Computed values

At the HSE level, WMoRu₅Ir [C2] shows a calculated energy gap of 0.00 eV.
According to HSE, Fr₂NiF₆ [Fm3̄m] ((001) plane strained biaxially by +0.75%) has a calculated E_g^dir of 4.584 eV and a hole conductivity effective mass (directional harmonic mean) of 2.753 m0.
At the GGA-PBEsol level, Ga4AlAsN6 [R3] (remark: doubtful: the cell is unstable against strain in DFT) shows a compression modulus of 170 GPa.
At the GGA-PBEsol level, Hf₂ZrSnO₈ [P4̄2m] shows a calculated E_g^dir of 4.022 eV.
At the r2SCAN+SOC level, CoRhCl₆ [R3̄] shows an electronic DOS in a window of about ±0.2 eV centered on the Fermi energy of 0.632 states/eV per atom, a largest atomic spin magnetic moment of 2.627 μ_B and a maximum absolute m_orb over all atomic sites of 0.084 μ_B.
In the lab, InGaP2 (alloy, F-43m) shows a highest zone-centre phonon of 372 cm⁻¹ (infrared transmission). According to GGA-PBEsol, InGaP₂ [P3m1] (remark: without LO-TO splitting) has a highest Γ-point phonon frequency of 352 1/cm.
According to r2SCAN+D3(BJ), C₆Cl₂N₂S₄ [P2₁/c] (at a pressure of 8 GPa) has a distance from sulfur to the furthest atom in its first coordination sphere of 1.714 Å and a (V − V_0)/V_0 of -21.39 %.
According to GGA-PBEsol, CoPd2 [Cmcm] has a net magnetic moment μ of 0.87 μ_B/atom.